DFT results

## Au3Co2Hf3(10-10) [P-62m, no. 189], 6.0 Å thin film
vdW-DF-C09 results
remark: doubtful: it includes the strain energy of another functional's geometry
surface energy γ: 2.90 J m⁻²

## Ag5Cu3 [I4mm], (100) surface, 5.9 Å film
PBEsol results
WF: 4.51 eV

## wurtz-stannite Ag2CdS4Si, Ga_Cd, 1 out of 4
r2SCAN results
lattice parameter a: 7.764 Å
unit cell dimension b: 6.976 Å
c-axis length: 6.559 Å
average nearest-neighbor distance at the 4-coordinate dopant site: 2.508 Å
change in average atomic volume: -0.197 %

## AlC2Ta3 MAX phase, Na_Ta (3-fold site), 1 out of 24
PBEsol results
substitutional energy: 3.44 eV

## BaCaZn(010) [C2/m, no. 12], 4.4 Å thin film
HSEsol results
computed bandgap energy: 0.00 eV

## La5Pt2 [C2/c, no. 15]
PET-OMAD-S (machine-learned potential) results
cell volume per atom: 28.6 Å³/atom

## orthorhombic Cd2O4Sn
r2SCAN results
lattice parameter a: 5.587 Å
unit cell dimension b: 9.934 Å
c-axis length: 3.200 Å
experimental value: a = 5.546, b = 9.888, c = 3.193 Å (diffraction, on the paper's own axes)

## MgNb2O8Zr [P2, no. 3], neutral V_O (site 3 of 4), 48-atom simulation cell
r2SCAN results
maximum local spin moment: 0.419 μ_B

## F9Ga2Sc [P-3m1, no. 164]
PET-MAD-S 1.6 (machine-learned potential) results
formation energy per atom: -3.35 eV/atom

## Bi2F12Zn, O_F (site 2 of 6) in a sheet, x_O = 8.33%
HLE16 results
computed largest energy gap near the Fermi level: 5.509 eV
computed HOMO-LUMO gap: 1.773 eV

## LaP2Rh2 [Cmme, no. 67], Y_La, 1 out of 6
optB88-vdW results
near-Fermi-level density of states (DOS, window half-width ≈ 0.4 eV): 0.516 states/eV per atom

## MoPtRh [I4mm, no. 107]
MACE-MPA-0 (machine-learned potential) results
bulk modulus B: 259 GPa